Simulation summary

With SCAN, we obtain for delta′-NbN ((10-10) biaxial strain, ε = -1%) a density of states within about 0.2 eV of the Fermi energy of 0.175 states/eV per atom, an average Fermi velocity of 4.870 10⁵ m/s, an E(ε) − E(0) of 3.723 meV atom⁻¹ and a mean in-plane stress σ∥ (positive = tensile) of -7.198 GPa.
Calculations on SnCuAg2 [P3m1] with MACE-MPA-0 (machine-learned potential) yield a C44 of 15.59 GPa, a VRH Poisson's ratio of 0.405, a vL (polycrystal) of 3.112 km/s, a polycrystalline transverse sound velocity of 1.242 km/s and a θD from elastic constants of 157.2 K.
With DFT (PBEsol), we obtain for MoP [P-6m2] an a-axis length of 3.207 Å, a cell length c of 3.173 Å, a density ρ of 7.458 g/cc and an average nearest-neighbor distance of 2.438 Å. Measurements on MoP (P-6m2) find a = 3.23, c = 3.207 Å (WC type, hexagonal) and a density of 7.34 g/cm³.
With DFT (PBEsol), we obtain for mazorite (Ba3P2O8) a ΔEf of -2.98 eV per atom. Measurements on it find a formation enthalpy of -998 kcal/mol, or -3.329 eV/atom (298 K).
Calculations on BaPbTi2O6 [P4/mmm] (at 15 GPa) with PET-OMAD-S (machine-learned potential) yield a minimum optical phonon frequency ω_min at the Γ point (imaginary modes negative) of 33.14 1/cm.
Calculations on KF [Fm-3m] with DFT (PBEsol) yield an average electronic part of the relative permittivity of 2.019, an orientationally averaged refractive index in the long-wavelength limit of 1.421 and a birefringence Δn (ne − no) of 0.000. Experimentally, it has an electronic permittivity of 1.8 (from n squared) and a refractive index of 1.35 (cubic, at 589 nm).
Calculations on VBi2AsO8 [I-4] with DFT (PBE) yield a directionally averaged hole effective mass (harmonic mean) of 1.189 mₑ.
Calculations on Al5GaP3As3 [Cm] (at the lattice parameters of InAl5P3As3) with DFT (PBE) yield an average nearest-neighbor distance of 2.440 Å and an average Ga-site bond length (4 nearest neighbors) of 2.483 Å.
Calculations on Sr2ZrTiO6 [Amm2] (started as Amm2) with r2SCAN meta-GGA yield an average volume per atom of 13.3 A^3/atom.
With MACE-MPA-0 (machine-learned potential), we obtain for Ga3P2As [P3m1] (on the lattice of In3P2As) (remark: without LO-TO splitting) a highest optical phonon frequency at Γ of 269 1/cm.
With DFT (PBE), we obtain for Cu4Hf3Ge2 [P-62m] (+2.4% [11-20] uniaxial strain) an average volume per atom of 15.9 A^3/atom.
With DFT (PBEsol), we obtain for Ca2NI [R-3m] a density ρ of 4.154 g/cc, an average nearest-neighbor distance of 2.670 Å, an a-axis length of 3.761 Å, a cell length c of 21.64 Å and an average Ca-site bond length (3 nearest neighbors) of 2.477 Å. In the lab, Ca2NI (R-3m) shows a = 3.809, c = 21.795 Å.
With DFT (PBEsol), we obtain for Al3P2As [Imm2] a minimum optical phonon frequency ω_min at the Γ point (imaginary modes negative) of 106.1 1/cm, an average electronic part of the relative permittivity of 8.697 and an orientationally averaged refractive index in the long-wavelength limit of 2.949.
Calculations on MnB4 [Immm] (ferromagnetic) with DFT-LDA yield a magnetization M of 0.10 μB/atom.
Calculations on ZrTi2N3 [P-3m1] (P-3m1 order with 33% unlike pairs) with DFT (PBEsol) yield an a-axis length of 3.061 Å, a cell length c of 7.486 Å, a density ρ of 6.258 g/cc and an average nearest-neighbor distance of 2.145 Å.
Calculations on ZrSi2O6 [C222] (+3.6% biaxial strain in the (001) plane, other dimensions held) with r2SCAN meta-GGA yield an E(ε) − E(0) of 29.19 meV atom⁻¹ and a mean in-plane stress σ∥ (positive = tensile) of 7.638 GPa.
Calculations on BiWI [P-6m2] with rev-vdW-DF2 yield a ΔEf of 0.58 eV per atom.
Calculations on In2GeSiO7 [Cm] with MACE-MPA-0 (machine-learned potential) (remark: without LO-TO splitting) yield a highest optical phonon frequency at Γ of 1009 1/cm.
With r2SCAN meta-GGA, we obtain for Rh2LaAs2 [P4/nmm] ((001) biaxial strain, ε = -0.75%) an average volume per atom of 18.5 A^3/atom.
Calculations on Sn2TeS [P4/mmm] with DFT (PBEsol) yield a C44 of 15.83 GPa, a VRH Poisson's ratio of 0.262, a vL (polycrystal) of 4.005 km/s, a polycrystalline transverse sound velocity of 2.274 km/s and a θD from elastic constants of 247.2 K.
Calculations on FeMn [Pm-3m] with DFT (PBEsol) yield a magnetization M of 1.47 μB/atom.
With DFT (PBE), we obtain for ZnMgO2 [P-4m2] ((001) biaxial strain, ε = -1%) a calculated band-gap energy of 1.89 eV. As measured, Mg0.5Zn0.5O (alloy) has a band gap of 4.5 eV (film).
With MACE-MPA-0 (machine-learned potential), we obtain for K2Sb2ZrS6 [P-3] a minimum optical phonon frequency ω_min at the Γ point (imaginary modes negative) of 51.78 1/cm.
Calculations on InScN2 [R-3m] (+2.4% [1-100] uniaxial strain) with GW (G0W0@PBE) yield a calculated band-gap energy of 2.49 eV.